DFT results

Measurements on PtSe2 (layered 1T, P-3m1) find a band gap of 1.8 eV (monolayer, scanning tunneling spectroscopy). When a sheet of 1T-platinum(IV) selenide (thickness of 3 layers) is calculated with optB88-vdW, the computed band gap is 0.00 eV.
Experiment gives bulk HfO2 (P21/c) a band gap of 5.9 eV. When the (100) surface of HfO2 in P42/nmc (9.0 Å film) is calculated with HSE06@PBE, the computed band gap is 4.76 eV.
When the (110) facet of orthorhombic YAlSi in Cmcm, #63 (11.1 Å thin film) is calculated with GGA-PBEsol, the computed band gap is 0.00 eV.
Measurements on AlN (F-43m) find a band gap of 5.34 eV (zincblende). When zinc-blende aluminium nitride is calculated with GW (G0W0 from PBE), the computed band gap is 4.78 eV.